hcp Ag (P63/mmc) by MACE-MPA-0 (machine-learned potential) => volume 18.0 Å³ per atom [experiment: volume 17.81 Å³/atom (diffraction)]
Gd4Rh4Si3 (C2/c) by PBE+U => volume 19.4 Å³ per atom
SrCaZr2O6 (Pmm2) by PBEsol => volume 14.1 Å³ per atom
MoWS4 (P-6m2), +0.8% biaxial strain in the (0001) plane by GFN1-xTB (tight binding) (remark: doubtful: it relaxed to a cell whose proportions differ from the given one's by over 8%) => volume 17.5 Å³ per atom
TiTaNb4N6 (P3m1) by r2SCAN => volume 10.8 Å³ per atom
Ba2HfO4 (I4/mmm) by vdW-DF => volume 17.7 Å³ per atom
Ba2CuWO6 (I4/mmm) by SevenNet-0 (machine-learned potential) => volume 14.1 Å³ per atom [experiment: Ba2CuWO6 (I4/m): volume 13.37 Å³/atom (diffraction)]
CuAlO2 (P4/mmm) by PBE+D3(BJ) => volume 10.5 Å³ per atom [experiment: CuAlO2 (R-3m): volume 10.04 Å³/atom (diffraction)]
LuGaPAs (Pmm2) by PBEsol => volume 25.5 Å³ per atom
Pd4Cu5Sn3 (P3m1) by PET-OMat-S (machine-learned potential) => volume 15.4 Å³ per atom
NaInO2 (R-3m), -1% strain applied along the [11-20] axis by PBEsol => volume 12.4 Å³ per atom
ordered PdSe0.75S1.25 (R3), under biaxial strain of -1.6% in the (0001) plane by PET-OMAD-S (machine-learned potential) => volume 17.5 Å³ per atom
HfTiVN3 (P3m1) by SevenNet-l3i5 (machine-learned potential) => volume 9.9 Å³ per atom
Pt4Ni2Ge3 (Amm2) by PET-OMat-S (machine-learned potential) => volume 14.9 Å³ per atom
TiNbCo6 (P4/mmm), under biaxial strain of +1.5% in the (001) plane by PBEsol => volume 11.4 Å³ per atom
CdHgBiCl (P3m1), pressure: 0.5 GPa by PBE => volume 36.8 Å³ per atom
ordered InSe0.5S0.5 (P-6m2) by PET-OMAD-S+D3(BJ) (machine-learned potential) => volume 26.1 Å³ per atom
In2O (Pn-3m) by r2SCAN => volume 21.3 Å³ per atom
Ga3PSb2 (I-4m2) by PBE => volume 26.9 Å³ per atom
hcp Hf, under biaxial strain of +1.5% in the (10-10) plane by PBE => volume 23.0 Å³ per atom [experiment: unstrained Hf (P63/mmc): volume 22.38 Å³/atom (diffraction)]
MnPtNi2 (Pmm2) by SevenNet-0 (machine-learned potential) => volume 12.5 Å³ per atom
PtCu3Al4 (P4/mmm), under biaxial strain of -1.5% in the (001) plane by PET-MAD-S 1.6 (machine-learned potential) => volume 13.3 Å³ per atom
K3PdMnO4 (Cmcm) by PBE+U => volume 18.4 Å³ per atom
Ge2BiSb3Te8 (Cm) by MACE-MPA-0 (machine-learned potential) => volume 34.2 Å³ per atom
ordered In0.5Al0.5P (P-4m2), -0.5% strain applied along the [001] axis by GFN1-xTB (tight binding) => volume 23.7 Å³ per atom
NaLaRu2O6 (I-42m) by PBE => volume 12.0 Å³ per atom
Ti2Mo2CN3 (Imm2) by PBE => volume 10.2 Å³ per atom
Ga3Al2P4As (R3m) by LDA => volume 20.3 Å³ per atom
cubic ZrC by PBEsol (remark: doubtful) => volume 12.7 Å³ per atom [experiment: volume 12.98 Å³/atom (298 K, diffraction)]
rutile IrO2, -1.6% strain applied along the [100] axis by PBE => volume 10.9 Å³ per atom [experiment: unstrained IrO2 (P42/mnm): volume 10.68 Å³/atom (diffraction)]
ordered Ga0.5Al0.5Sb0.375As0.625 (Pm) by PBEsol => volume 24.9 Å³ per atom
InAlO3 (R3c), under biaxial strain of -0.5% in the (10-10) plane by LDA => volume 9.9 Å³ per atom